hexagonal LaGaAl (No. 187) was studied in PBEsol, where its phonon-limited resistivity at 300 K equals 42.9 μΩ cm.

cubic ZrCoAs (No. 216) (biaxial ε∥ = -1.2%, (001) plane) was studied in HSE06, where its lowest optical phonon at the zone centre (negative if imaginary) equals 222.4 cm⁻¹.

trigonal HfZr2GeC4 (No. 156) was studied in PBEsol, where its hole mass (harmonic mean over directions) equals 1.138 m_e, its shear modulus (Hill average) equals 48.36 GPa, its Young's modulus (Hill average) equals 131.2 GPa, its elastic constant C11 equals 226.9 GPa and its elastic constant C12 equals 107.2 GPa.

PtAl4Si (P4/mmm) was studied in HSE06, where its density of states within about 0.2 eV of the Fermi level equals 0.203 states/eV per atom, its shear modulus (Hill average) equals 61.21 GPa, its Young's modulus (Hill average) equals 155.5 GPa, its elastic constant C11 equals 192.0 GPa, its elastic constant C12 equals 74.49 GPa and its elastic constant C13 equals 79.85 GPa.

hexagonal AuGa (No. 194) (in the unit cell of AuSn) was studied in PBEsol, where its lowest optical phonon at the zone centre (negative if imaginary) equals -32.07 cm⁻¹.

rhombohedral HfNbC (No. 160) was studied in HSE06 (remark: without LO-TO splitting), where its highest zone-center phonon frequency equals 647 cm-1.

Within r2SCAN+D3(BJ), orthorhombic In2SeS (No. 31) is found to have a mean electron effective mass of 0.26 m_e.

trigonal CaPtWO6 (No. 149) was studied in PBEsol, where its static dielectric constant equals 15.0.

hexagonal CrNi2 (No. 194) was studied in LDA (remark: doubtful), where its largest spin moment on one atom equals 0.000 μB.

Within N12, Cu2Ga2STe3 (C2) is found to have a bulk modulus of 57 GPa.

tetragonal SrYZn (No. 139) was studied in PET-OMAD-S (machine-learned potential), where its lowest optical phonon at the zone centre (negative if imaginary) equals 64.00 cm⁻¹.

orthorhombic PbSi4C (No. 44) (uniaxial strain ε = -3.6% along [010]) was studied in r²SCAN, where its lattice constant b equals 3.749 Å, its density equals 4.856 g/cm³, its mean distance to the nearest neighbour equals 2.196 Å and its mean transverse strain equals 0.902 %.

Within LDA, Re2CoZn (P4mm) (on the lattice of Mn2CoZn) is found to have a density of states within about 0.2 eV of the Fermi level of 0.888 states/eV per atom and a mean Fermi velocity of 2.502 10⁵ m/s.

Within SevenNet-l3i5 (machine-learned potential), BaLaGa2O6 (Fm-3m) is found to have a longitudinal speed of sound in a polycrystal of 5.992 km/s, a transverse speed of sound in a polycrystal of 3.157 km/s and an elastic Debye temperature of 451.7 K.

Within PBEsol, WTa3C4 (Amm2) is found to have an elastic Debye temperature of 341.1 K.

Within EV93, tetragonal Ca4Pt2FeNiN2 (No. 139) (biaxial ε∥ = -0.8%, (001) plane) is found to have a net magnetic moment of 0.19 μB/atom.

monoclinic Al3InSe8 (No. 8) was studied in rVV10, where its volume equals 24.2 Å³/atom.

monoclinic In2BNP2 (No. 8) was studied in r2SCAN+D4 (remark: doubtful: it includes the strain energy of another functional's geometry), where its formation energy equals -0.19 eV/atom.

rhombohedral Zn2Sc3InO8 (No. 166) was studied in MACE-MPA-0 (machine-learned potential), where its volume equals 12.5 Å³/atom.

h-BN (P63/mmc) (+0.5% uniaxial strain along [11-20]) was studied in GFN1-xTB (tight binding) (remark: without LO-TO splitting), where its highest zone-center phonon frequency equals 1248 cm-1. Experimentally, unstrained BN (hexagonal, AA' stacking, P63/mmc) has a highest zone-centre phonon of 1367 cm⁻¹ (infrared spectroscopy).

tetragonal LaYMo2B2N2 (No. 99) was studied in r²SCAN, where its density equals 6.995 g/cm³, its mean distance to the nearest neighbour equals 1.948 Å, its lattice constant a equals 3.645 Å, its lattice constant c equals 8.388 Å and its mean distance from the Mo site to its 4 nearest neighbours equals 2.436 Å.

FeNi2S4 (C2/m) (on the lattice of FeNi2Se4) was studied in HSE06 (remark: doubtful), where its calculated band gap equals 0.00 eV.

Within rVV10, 2H-tantalum disulphide (biaxial ε∥ = +3%, (0001) plane) is found to have a density of states within about 0.2 eV of the Fermi level of 0.944 states/eV per atom, an energy relative to the unstrained cell of 26.21 meV/atom and a mean in-plane stress, positive in tension of 6.691 GPa.

tetragonal Mg4CuAg (No. 123) was studied in HSE06, where its calculated band gap equals 0.00 eV.

Within HSE06+BSE, trigonal Mg2SiO4 (dimagnesium silicate) (No. 164) (uniaxial strain ε = +3.6% along [11-20]) is found to have a refractive index at 589 nm with excitons of 1.752. As measured, unstrained Mg2SiO4 (forsterite) has a refractive index of 1.67 (at 589 nm, single value for birefringent crystal).

monoclinic ZrHf2O6 (No. 8) was studied in r²SCAN, where its volume equals 13.1 Å³/atom.

Within r²SCAN, Hf3PbO8 (Immm) (remark: doubtful: the cell and its end members may not have kept one structure) is found to have an energy of mixing from PbO2 and HfO2 in the P42/mnm structure of 20.77 meV/atom.

B2 cobalt monosilicide was studied in r²SCAN, where its net magnetic moment equals 0.46 μB/atom.

C15 NbCo2 (biaxial ε∥ = +1%, (001) plane) was studied in PBEsol, where its density of states within about 0.2 eV of the Fermi level equals 1.591 states/eV per atom, its energy relative to the unstrained cell equals 3.194 meV/atom and its mean in-plane stress, positive in tension equals 3.973 GPa.

rhombohedral CaPdAgGa (No. 160) was studied in PBEsol, where its volume equals 20.3 Å³/atom.

K2LiAlH6 (Fm-3m) (at 4.5 GPa) was studied in QSGW+BSE, where its refractive index at 589 nm with excitons equals 1.845.

Within MS2, tetragonal Pb2ClF5 (No. 107) is found to have a calculated band gap of 2.39 eV.